Computed values

SnGe (space group P63mc), -1.2% uniaxial strain along [0001] by GGA-PBEsol => electronic DOS in a window of about ±0.2 eV centered on the Fermi energy 0.041 states/eV per atom
C1 N2 Zr3 (space group P-3m1, no. 164), +2.25% [1-100] uniaxial strain, lateral dimensions fixed by GGA-PBE => electronic DOS in a window of about ±0.2 eV centered on the Fermi energy 0.301 states/eV per atom
Au1 P2 Sb1 Se6 (space group C2, no. 5) by r²SCAN+rVV10 (remark: doubtful: it includes the strain energy of another functional's geometry) => formation energy -0.10 eV per atom
C2 Ge1 Sn3 (space group Pm, no. 6) by GGA-PBEsol (remark: doubtful: it includes the strain energy of another functional's geometry) => formation energy 0.72 eV per atom
NaSbO3 (space group P4/mbm) by GGA-PBEsol => electron effective mass 0.36 m0
Cd1 Mg1 O4 Zn2 (space group Pm, no. 6), +1.5% shear, axes [100] and [010] by GGA-PBEsol => electron effective mass 0.16 m0
Ge2 I3 S2 Sb1 (space group Cmcm, no. 63), under an applied pressure of 1 GPa by LDA => computed E$_{g}$ 0.60 eV
Al4 Ga3 P7 (space group R3m, no. 160), ordered R3m structure with 14% unlike-atom pairs by r²SCAN => E − E(R3m order, 43% unlike pairs) -1.559 meV/atom
H3 Mn1 Rb1 (space group Pm-3m, no. 221) by GGA-PBEsol => atomic volume 12.6 Å³/atom
2H-GaSb by GGA-PBE (remark: doubtful) => second-order elastic constant C$_{44}$ 23.61 GPa, Voigt-Reuss-Hill Poisson ratio ν$_{VRH}$ 0.243, Vickers hardness (empirical model) 4.203 GPa, longitudinal acoustic velocity (polycrystalline average) 3.932 km/s, polycrystalline transverse sound velocity 2.292 km/s, Debye characteristic temperature from elastic data 243.6 K; vs experiment: GaSb (F-43m): longitudinal speed of sound 4.3 km/s, transverse speed of sound 2.52 km/s, Debye temperature 265 K; GaSb (sphalerite, F-43m): Poisson's ratio 0.3, Knoop hardness 4.48 GPa (varies by 0.27 GPa with indenter orientation)
B1 Ga3 N8 Sc4 (space group Pm, no. 6) by GGA-PBE => electron effective mass 0.33 m0
W2MoS6 (space group P3m1), +3% biaxial strain in the (0001) plane by PET-MAD-S 1.6+D3(BJ) (machine-learned potential) => E(ε) − E(0) 30.82 meV/atom, average in-plane normal stress (+ tensile, − compressive) 8.752 GPa
chalcopyrite ZnGeAs$_{2}$ (space group I-42d, no. 122), (001) in-plane biaxial strain of +3% by GGA-PBEsol => computed E$_{g}$ 0.00 eV; vs experiment: unstrained ZnGeAs2 (chalcopyrite, I-42d): band gap 1.15 eV (300 K)
Br1 I1 In2 (space group Cm, no. 8), (001) in-plane biaxial strain of -2% by LDA => E(ε) − E(0) 3.081 meV/atom, average in-plane normal stress (+ tensile, − compressive) -0.795 GPa
Cd1 Cl4 Mg1, 2D sheet, ε$_{biax}$ = +1.5% in plane by GGA-PBEsol => mean nearest-neighbour distance 2.547 Å, thickness between the outermost atoms 2.868 Å, minimum distance from Cl to its nearest neighbors 2.495 Å, longest center-to-vertex distance in the Cl coordination polyhedron 2.661 Å
Au1 Cu4 Gd1 Zn1 (space group Pnma, no. 62) by PBE+U => formation energy -0.28 eV per atom
Co2 Ni1 Ru1 Si8 (space group P4/mmm, no. 123), under an applied pressure of 8 GPa by GGA-PBEsol => electronic DOS in a window of about ±0.4 eV centered on the Fermi energy 0.333 states/eV per atom
O10 P4 Sb1 Ta1 (space group Pc, no. 7), (010) in-plane biaxial strain of -0.5% by MACE-MPA-0 (machine-learned potential) => atomic volume 15.2 Å³/atom
I3 Sb1, 2D sheet, ε$_{biax}$ = +1.6% in plane by r²SCAN => E(ε) − E(0) 1.722 meV/atom, avg. in-plane σ$_{2D}$ (tension > 0) 0.282 N/m
Hf3ZrO8 (space group Amm2), +1.12% shear strain between [010] and [100] by HSE06@PBE => computed direct gap E$_{g}$,dir 6.414 eV
Zr2NiZnGe2 (space group Immm), -2.4% biaxial strain in the (010) plane by r²SCAN => electronic DOS in a window of about ±0.2 eV centered on the Fermi energy 0.419 states/eV per atom
rock-salt YSe (space group Fm-3m) by GGA-PBEsol => a-axis lattice constant 5.684 Å, mass density 6.072 g cm⁻³, mean nearest-neighbour distance 2.842 Å; vs experiment: a = 5.701 Å (powder X-ray diffraction)
Cd2 S1 Se1 (space group P4/mmm, no. 123), (001) in-plane biaxial strain of -1% by GGA-PBEsol (remark: doubtful) => electronic DOS in a window of about ±0.2 eV centered on the Fermi energy 0.110 states/eV per atom
B1 N4 Sc3 (space group P2$_{1}$/m, no. 11) by r²SCAN => mass density 3.647 g cm⁻³, mean nearest-neighbour distance 1.882 Å, a-axis lattice constant 5.733 Å, cell parameter along the b axis 2.996 Å, cell parameter along the c axis 11.00 Å, conventional unit cell angle β 103.7 degrees